AgSn$_{2}$InTe$_{4}$ [Imma, no. 74] (Imma configuration, 46% heteroatomic pairs) was studied in DFT-r2SCAN, where its density of electronic states g(E) within roughly 0.4 eV on either side of the Fermi level equals 0.351 states/eV per atom and its relative energy E$_{rel}$ (reference: P2/m ordering) equals -0.742 meV/atom.
Ni5GaP [P4/mmm] (+0.8% biaxial strain in the (100) plane) was studied in DFT-HSE06, where its theoretical band gap equals 0.00 eV.
Within MACE-MPA-0 (machine-learned potential), LaAlBi$_{2}$ [P6/mmm, no. 191] is found to have a B$_{0}$ of 48 GPa.
CH6BF4N3 [R3m] was studied in rVV10, where its average electron effective mass equals 0.81 mₑ.
MoWPt$_{4}$Si$_{6}$ [Pm, no. 6] (under biaxial strain of -2% in the (001) plane) was studied in OFR2, where its density of electronic states g(E) within roughly 0.4 eV on either side of the Fermi level equals 0.217 states/eV per atom.
In experiments on unstrained C16H24Cl2N2O4 (P-1), the volume is 8.71 Å³/atom (100 K, diffraction). C$_{16}$H$_{24}$Cl$_{2}$N$_{2}$O$_{4}$ [P$\bar{1}$, no. 2] (under biaxial strain of +1% in the (001) plane) was studied in r²SCAN+D3(BJ), where its volume equals 8.5 Å3/atom.
LaLiSe2 [R-3m] was studied in DFT-PBEsol, where its crystal density equals 5.065 g/cc, its mean nearest-neighbour distance equals 2.904 Å, its lattice constant a equals 4.256 Å, its c lattice constant equals 19.05 Å and its average distance from the Se site to its 6 nearest neighbors equals 2.926 Å.
CH$_{4}$N$_{2}$Te [P2$_{1}$2$_{1}$2, no. 18] (P = 0.5 GPa) was studied in r²SCAN+D4, where its theoretical minimum direct band gap equals 2.246 eV.
Within DFT-HSE06, CoNiAgAl3 [I4/mmm] (I4/mmm order with 80% unlike pairs) is found to have a theoretical band gap of 0.00 eV.
Within DFT-PBEsol, gamma-MoC [P-6m2] is found to have a density of electronic states g(E) within roughly 0.2 eV on either side of the Fermi level of 0.213 states/eV per atom and an average electron speed at the Fermi level of 5.672 10⁵ m/s.
Within PET-OMAD-S (machine-learned potential), Ir3Sn4 [C2/m] (-1.2% uniaxial strain along [100]) is found to have an E(ε) − E(0) of 1.431 meV/atom and a longitudinal stress in uniaxial tension (+) or compression (−) of -1.856 GPa.
Nb2WIrO8 [Imm2] was studied in LAK (remark: doubtful: it includes the strain energy of another functional's geometry), where its heat of formation equals -2.18 eV/atom.
TiS [P$\bar{6}$m2, no. 187] was studied in PET-OMat-S (machine-learned potential), where its Voigt–Reuss–Hill shear modulus equals 104.2 GPa, its polycrystalline Young's modulus (Hill) equals 249.8 GPa, its stiffness matrix element C11 equals 224.5 GPa, its stiffness matrix element C12 equals 74.85 GPa, its stiffness matrix element C13 equals 82.96 GPa and its stiffness matrix element C33 equals 333.0 GPa.
Within DFT-r2SCAN, Ba$_{3}$SrAu$_{2}$O [C2/m, no. 12] (under uniaxial strain of -1% in the [010] direction) is found to have a volume of 32.0 Å3/atom.
Within HSE06+D3(BJ), C$_{8}$H$_{6}$O$_{4}$ [P$\bar{1}$, no. 2] (remark: without LO-TO splitting) is found to have a highest-frequency Γ mode without LO–TO splitting of 3262 cm⁻¹.
CS$_{2}$ [P4$_{2}$/mnm, no. 136] was studied in HSE06+D3, where its volume equals 31.0 Å3/atom.
Within DFT-r2SCAN, MgZnO2 [P3m1] is found to have a ΔE relative to Cm of -0.710 meV/atom.
Al5GaN5As [P1] (-2.4% biaxial strain in the (001) plane) was studied in DD-PBE0, where its theoretical minimum direct band gap equals 2.430 eV.
Within DFT-PBEsol, Sc2CoGa [P4/mmm] is found to have a crystal density of 5.506 g/cc, a mean nearest-neighbour distance of 2.736 Å, a lattice constant a of 3.171 Å, a c lattice constant of 6.557 Å and an average distance from the Ga site to its 14 nearest neighbors of 3.013 Å.
Zr$_{2}$NbReS$_{8}$ [Imm2, no. 44] (under uniaxial strain of +1.5% in the [001] direction) was studied in r²SCAN+D3(BJ), where its maximum first-shell Nb–neighbour separation r$_{max}$ equals 2.514 Å and its average Poisson strain equals -0.397 %.
Within DFT-PBEsol, CoPt$_{2}$Ni$_{6}$ [C2/m, no. 12] is found to have a heat of formation of -0.05 eV/atom.
TaB$_{2}$F$_{8}$ [C2/m, no. 12] was studied in rev-vdW-DF2, where its heat of formation equals -2.34 eV/atom.
Within DFT (LDA), HfSn$_{2}$ [Cmcm, no. 63] is found to have a density of electronic states g(E) within roughly 0.2 eV on either side of the Fermi level of 0.382 states/eV per atom.
Within DFT-PBEsol, Ir$_{2}$ZnAl [Fm$\bar{3}$m, no. 225] (remark: doubtful) is found to have a density of electronic states g(E) within roughly 0.4 eV on either side of the Fermi level of 0.269 states/eV per atom.
In$_{6}$BAs$_{7}$ [R3m, no. 160] was studied in DFT-r2SCAN, where its crystal density equals 5.477 g/cc, its mean nearest-neighbour distance equals 2.524 Å, its lattice constant a equals 4.212 Å, its c lattice constant equals 72.47 Å and its average distance from the In site to its 4 nearest neighbors equals 2.616 Å.
Experimentally, unstrained URe2 (Cmcm) has a volume of 18.12 Å³/atom (diffraction). Within DFT-r2SCAN, orthorhombic URe$_{2}$ (under biaxial strain of +3% in the (001) plane) is found to have a volume of 18.3 Å3/atom.
Within DFT-PBEsol, Sc$_{4}$Si$_{2}$N [I4/mmm, no. 139] (constrained to the Sc$_{4}$Ge$_{2}$N lattice) is found to have a density of electronic states g(E) within roughly 0.2 eV on either side of the Fermi level of 0.854 states/eV per atom.
Within evGW@r²SCAN, Cd$_{3}$Ga$_{3}$Si$_{2}$SbO$_{14}$ [P321, no. 150] is found to have a theoretical minimum direct band gap of 4.991 eV and a median optical transition energy of 12.91 eV.
Within DFT-r2SCAN, La$_{2}$MoWN$_{6}$ [R3, no. 146] (constrained to the Lu$_{2}$MoWN$_{6}$ lattice) is found to have a photon energy at which the absorption coefficient reaches 10 μm⁻¹ of 1.870 eV, a reflectivity at 589 nm of 43.98 %, a real refractive index (589 nm) of 4.601, an extinction coefficient at 589 nm of 1.217, a real refractive index (193 nm) of 2.134 and an extinction coefficient at 193 nm of 1.348.
Within DFT-r2SCAN, ordered Ge$_{1.25}$Si$_{1.75}$C [Pm, no. 6] (P = 5 GPa) is found to have a maximum first-shell Si–neighbour separation r$_{max}$ of 2.350 Å and a relative volume change of -3.896 %.
Within PBEsol+DMFT, WNi3 [Pm-3n] is found to have a maximum long-time d-shell magnetic moment in the paramagnetic phase of 0.014 μ_B, a maximum equal-time d-shell moment of 1.040 μ_B and a quasiparticle mass enhancement of 1.141.
K$_{3}$MnO$_{4}$ [I$\bar{4}$2m, no. 121] was studied in DFT-PBEsol, where its heat of formation equals -1.67 eV/atom.